Computed values

[SevenNet-0 (machine-learned potential)] Cu2Br3I [P-6m2]: shear modulus (Hill average) = 8.30 GPa, Young's modulus (Hill average) = 23.04 GPa, elastic constant C11 = 34.40 GPa, elastic constant C12 = 28.68 GPa, elastic constant C13 = 25.02 GPa, elastic constant C33 = 108.0 GPa
[PBEsol] NbVC2 [No. 166], with the lattice vectors of ZrVC2: density of states within about 0.2 eV of the Fermi level = 0.479 states/eV per atom, mean Fermi velocity = 4.449 10⁵ m/s
[PET-MAD-S 1.6+D3(BJ) (machine-learned potential)] silver(I) iodide [No. 225]: volume = 28.4 Å³ per atom; vs observed: AgI (P6mm): volume 34.45 Å³/atom (diffraction)
[BLYP] L21 Ru2FeSn: mean Fermi velocity = 3.751 10⁵ m/s, largest spin moment on one atom = 3.187 μB; vs observed: ordered moment 3.16 μB (for Fe, 15 K, neutron powder diffraction)
[SevenNet-l3i5 (machine-learned potential)] Pb2HfSnO6 [No. 87]: formation energy = -1.99 eV per atom
[revPBE+D3(BJ)] AuBiCl4 [No. 65], under 3 GPa: volume = 26.3 Å³ per atom
[PBEsol] CsSn [No. 63]: density = 4.393 g/cm³, mean distance to the nearest neighbour = 3.387 Å, lattice constant a = 5.917 Å, lattice constant b = 14.19 Å, lattice constant c = 4.533 Å, mean distance from the Sn site to its 2 nearest neighbours = 2.839 Å
[PBE+D3] InAlAsN [Pmm2], -1.5% biaxial strain in the (001) plane: mean Fermi velocity = 7.202 10⁵ m/s
[PBEsol] Mg3CdZn2O6 [No. 156]: hole mass (harmonic mean over directions) = 1.194 m_e
[PBE] YGa2AlN4 [Pm] (remark: without LO-TO splitting): highest zone-center phonon = 752 cm⁻¹
[MACE-MPA-0 (machine-learned potential)] BaMgPCl [No. 129]: formation energy = -1.33 eV per atom
[LDA (VWN)] Lu2CoTiO6 [No. 225]: density of states at the Fermi level = 0.251 states/eV per atom, spin polarisation near the Fermi level = 77.54 %, largest spin moment on one atom = 0.713 μB